First-principles data

Compound, Space group, Case, measured, Theory, Computed band-gap energy [eV]
SnGe₃S₄, Pm, -, "Ge0.75Sn0.25S (Pnma): band gap 1.4 eV (nanostructure, diffuse reflectance)", PBE0@PBE, 2.0
ZrTi4N5, Immm, +2% biaxial strain in the (001) plane, -, PBE, 0.0
ZnAl, R-3m, in the unit cell of CdAl, -, PW91, 0.0
L10 NiFe, P4/mmm, at 3 gigapascals, -, r2SCAN, 0.0
Al₂B₂N₃P, Pmm2, -, -, GW (G0W0@PBE), 2.4
SnO, -, "two-dimensional (2D) nanosheet, +3% uniaxial strain along the shortest lattice vector, other dimensions fixed", -, HSE06@PBE, 3.9
Zn2SSe, P-4m2, +2.25% biaxial strain in the (001) plane, -, rVV10, 1.1
ScAlN2, P3m1, on the lattice of AlGaN2, -, PBE0, 5.1
wurtzite MgS, P6₃mc, +1.6% isotropic strain within the (0001) plane, -, GLLB-SC, 6.0
Ruddlesden-Popper Sr₂TiO₄, I4/mmm, "under biaxial strain of +1.5% in the (100) plane, other dimensions fixed", "unstrained Sr2TiO4 (I4/mmm): band gap 3.52 eV (powder, 295 K, diffuse reflectance)", LDA, 1.9
GaAl₂P₃, Cmc2₁, "Cmc21 ordering, 33% unlike pairs", -, HSE06@PBE, 2.5
Y₂InAlN₄, P3m1, -, -, PBEsol, 1.1
SbGaN₂, P3m1, -, -, GW (G0W0@PBEsol), 0.6
SnO₂, P6₂22, -, "SnO2 (rutile, P42/mnm): band gap 3.5 eV", HSE03, 3.4
PbCl₂, Cmce, in the unit cell of PbBr₂, "PbCl2 (Pnma): band gap 4.86 eV (probably a direct gap, at an unstated temperature, from optical spectra, on microcrystals embedded in NaCl)", GW (G0W0@PBE), 4.7
Hf3Si3N8, C2, at 20 GPa, -, HSE06@PBE, 2.9